First-principles data

1. BaGaSbF [P4/nmm]: r²SCAN cell length a 4.861 Å, c 8.426 Å, D_calc 5.803 g/cm3, ⟨dNN⟩ 2.748 Å, min. internuclear distance 2.712 Å
2. YClBr2 [C2/m]: r²SCAN+D3(BJ) cell length a 7.131 Å, b lattice parameter 11.96 Å, c 6.746 Å, D_calc 3.491 g/cm3, ⟨dNN⟩ 2.719 Å, angle β between the conventional lattice vectors a and c 109.9 deg
3. La2AuCu2 [P4/mbm], cadmium-on-copper substitution, site fraction 1/12: r²SCAN cell length a 7.564 Å, c 4.051 Å, mean dopant–nearest-neighbour distance 2.671 Å, change in cell volume per atom 1.740 %
4. Fe9PtPdNi [Pm]: GGA-PBEsol cell length a 5.124 Å, b lattice parameter 3.642 Å, c 8.095 Å
5. ScInMn2O6 [R3], germanium-on-indium substitution, site fraction 1/4: r²SCAN cell length a 5.206 Å, c 14.06 Å, average distance from the dopant site to its 6 nearest neighbors 1.941 Å, change in cell volume per atom -0.457 %
6. Nb4GaC2P [P-6m2], tin-on-gallium substitution, site fraction 1/4: r²SCAN cell length a 3.246 Å, c 12.53 Å, average distance from the dopant site to its 6 nearest neighbors 2.893 Å, change in cell volume per atom 1.334 %
7. Ru2Si [Pnma], lead-on-ruthenium substitution (site 2 of 2), site fraction 1/16: r²SCAN cell length a 5.365 Å, b lattice parameter 3.986 Å, c 7.549 Å, average distance from the dopant site to its 13 nearest neighbors 2.836 Å, change in cell volume per atom 3.606 %
8. SrGe2P2 [R-3m], sulfur-on-phosphorus substitution, site fraction 1/14: r²SCAN+rVV10 cell length a 3.905 Å, c 24.96 Å, average distance from the dopant site to its 3 nearest neighbors 2.789 Å, change in cell volume per atom 0.640 %
9. L21 Co2FeAl, zinc-on-cobalt substitution, site fraction 1/16: r²SCAN cell length a 5.698 Å, average distance from the dopant site to its 8 nearest neighbors 2.539 Å, change in cell volume per atom 2.103 %
10. U2SbAsSe2 [P21/m]: GGA-PBEsol cell length a 8.020 Å, b lattice parameter 3.991 Å, c 8.321 Å, D_calc 10.36 g/cm3, ⟨dNN⟩ 2.846 Å, angle β between the conventional lattice vectors a and c 90.43 deg
11. Ga7P5Sb2 [Cm], In substituting for Ga (site 3 of 7), 1 in 21: r²SCAN cell length a 6.938 Å, b lattice parameter 4.005 Å, c 23.09 Å, average distance from the dopant site to its 4 nearest neighbors 2.616 Å, change in cell volume per atom 1.103 %
12. ZrCoZn4 [Pmma]: r²SCAN cell length a 6.781 Å, b lattice parameter 4.047 Å, c 6.477 Å
13. Hf6RuIn2 [P-62m], Zn substituting for In, 1 in 6: r²SCAN cell length a 8.063 Å, c 3.347 Å, average distance from the dopant site to its 11 nearest neighbors 3.032 Å, change in cell volume per atom -1.305 %
14. CaY2Te3 [P-3m1], I substituting for Te (next to 3 Ca and 3 Y), 1 in 27: r²SCAN cell length a 4.422 Å, c 10.74 Å, average distance from the dopant site to its 6 nearest neighbors 3.315 Å, change in cell volume per atom 0.226 %
15. HoTiGe [P4/nmm]: GGA-PBEsol cell length a 4.017 Å, c 7.603 Å, D_calc 7.728 g/cm3, ⟨dNN⟩ 2.790 Å, min. internuclear distance 2.713 Å [measured: a = 4.015, c = 7.568 Å (diffraction)]
16. C15 Laves phase TaV2, bismuth-on-tantalum substitution, doped with 25% bismuth: r²SCAN cell length a 7.167 Å, average distance from the dopant site to its 16 nearest neighbors 3.041 Å, change in cell volume per atom 2.517 %
17. zinc-blende ZnS [F-43m], cobalt-on-zinc substitution, site fraction 1/27: r²SCAN cell length a 5.386 Å, average distance from the dopant site to its 4 nearest neighbors 2.301 Å, change in cell volume per atom -0.207 %
18. GaAl5P6 [P31m]: r²SCAN cell length a 6.690 Å, c 6.353 Å
19. Fe4Co [Fmmm]: r²SCAN cell length a 2.852 Å, b lattice parameter 4.031 Å, c 20.07 Å, D_calc 8.125 g/cm3, ⟨dNN⟩ 2.450 Å, min. internuclear distance 2.438 Å
20. Sc3Rh4Cu [R-3m]: r²SCAN cell length a 4.436 Å, c 21.73 Å
21. Ga7P2As3Sb2 [P1], cadmium-on-gallium substitution (site 7 of 7), site fraction 1/14: r²SCAN cell length a 3.993 Å, b lattice parameter 5.812 Å, c 14.81 Å, average distance from the dopant site to its 4 nearest neighbors 2.671 Å, change in cell volume per atom 1.091 %
22. Fr2SnI4, slab cut parallel to the (100) plane, ≈9-Å-thick layer, indices in the ordered crystal's lattice basis: GGA-PBEsol cell length a 6.139 Å, b lattice parameter 19.16 Å, ⟨dNN⟩ 3.284 Å, vertical distance between the top and bottom atoms 6.308 Å
23. InAl3As2Sb2 [Cmm2], Zn substituting for Al (site 1 of 2), 1 in 12: r²SCAN cell length a 8.485 Å, b lattice parameter 8.521 Å, c 6.033 Å, average distance from the dopant site to its 4 nearest neighbors 2.559 Å, change in cell volume per atom -0.264 %
24. CdZn2S2Se [R3m]: r²SCAN cell length a 3.954 Å, c 29.76 Å
25. Ta3Nb2C2N3 [P3m1]: r²SCAN cell length a 2.985 Å, c 14.33 Å
26. K4ThSe4 [P-1]: HSE06 cell length a 4.516 Å, b lattice parameter 8.149 Å, c 9.990 Å, D_calc 3.473 g/cm3, ⟨dNN⟩ 3.050 Å, mean bond length at the K site for 4-fold coordination 3.241 Å
27. Zr2Ni4GaSb [P-3m1]: r²SCAN cell length a 4.134 Å, c 8.176 Å, D_calc 8.355 g/cm3, ⟨dNN⟩ 2.530 Å, min. internuclear distance 2.476 Å
28. CoNi3Cu3 [R3m], Ag substituting for Cu (next to 9 Cu and 3 Ni), 16.7% Ag: r²SCAN cell length a 2.526 Å, c 43.47 Å, average distance from the dopant site to its 12 nearest neighbors 2.647 Å, change in cell volume per atom 4.564 %
29. Cd2ZnS2Se [Cm]: r²SCAN cell length a 7.135 Å, b lattice parameter 12.24 Å, c 4.098 Å
30. omega-titanium: r²SCAN cell length a 9.137 Å, c 8.471 Å [measured: a = 4.614, c = 2.832 Å (omega, polycrystal, metastable phase retained after 11 GPa shock, high purity, neutron diffraction)]
31. Sc2SbSe [P-6m2], Sn substituting for Sb, 1 in 12: r²SCAN cell length a 4.009 Å, c 6.735 Å, average distance from the dopant site to its 6 nearest neighbors 2.873 Å, change in cell volume per atom 0.117 %
32. La5Si3O [P63/mcm], sulfur-on-oxygen substitution, site fraction 1/4: r²SCAN cell length a 8.972 Å, c 6.853 Å, average distance from the dopant site to its 6 nearest neighbors 2.875 Å, change in cell volume per atom 2.494 %